Simulation summary

At the PET-OMAD-S (machine-learned potential) level, LuY4 (I4/m) shows a volume of 30.0 Å³/atom.
According to PBEsol, Ca5Se4Te (I4/m) has a volume of 26.5 Å³/atom.
According to AM05, RbIBr2 (R-3m) has a volume of 36.7 Å³/atom.
At the r2SCAN+rVV10 level, InSbSeTe2 (C2/m) shows a volume of 30.5 Å³/atom.
At the r2SCAN level, InSn (P4/mmm) (at 1 GPa) shows a volume of 26.4 Å³/atom.
At the r2SCAN level, AuPbSb (F-43m) shows a volume of 27.5 Å³/atom.
According to r2SCAN, ScAgGa (Imm2) has a volume of 18.5 Å³/atom.
According to r2SCAN, Hg2MgZn3S6 (Cm) has a volume of 22.1 Å³/atom.
According to r2SCAN, Mg2YSi2 (I4/mmm) has a volume of 20.1 Å³/atom.
According to HSE06, TaNbPt2 (C2/m) has a volume of 16.1 Å³/atom.
According to r2SCAN+D3(BJ)-ATM, Rb3K3OS2 (Fmm2) has a volume of 28.2 Å³/atom.
According to PET-OMAD-S (machine-learned potential), In8P3As4Sb (Pm) has a volume of 27.9 Å³/atom.
According to PBEsol, Hf3MnP4 (P3m1) has a volume of 15.9 Å³/atom.
According to LDA, Ir2ZnGe (P4/mmm) has a volume of 13.5 Å³/atom.
At the PBEsol level, L21 NbFe2Al (-2% isotropic strain within the (110) plane) shows a volume of 12.2 Å³/atom.
According to r2SCAN, Ni3In2Sb (P6/mmm) has a volume of 17.0 Å³/atom.
At the r2SCAN level, Cs2CaTe2 (Ibam) shows a volume of 50.7 Å³/atom.
According to PBEsol, Sr3BN3 (P4/mmm) has a volume of 17.1 Å³/atom.
At the HSE06 level, Cu3Au-type MnNi3 ([110] axis strained uniaxially by -2%) shows a volume of 11.5 Å³/atom. In experiments on unstrained MnNi3 (Pm-3m), the volume is 11.60 Å³/atom (diffraction).
According to r2SCAN, ScGaAl (Pmma) has a volume of 17.8 Å³/atom.
At the LDA level, RuIrNi2Al4 (Pmm2) shows a volume of 12.3 Å³/atom.
At the SevenNet-l3i5 (machine-learned potential) level, In2Ga2AsP2Sb (P2) (at 0.5 GPa) shows a volume of 26.2 Å³/atom.
According to r2SCAN-L, BaSr2SnC (P4/mmm) has a volume of 31.7 Å³/atom.
At the SCAN level, SrMoIr (P4/nmm) shows a volume of 23.7 Å³/atom.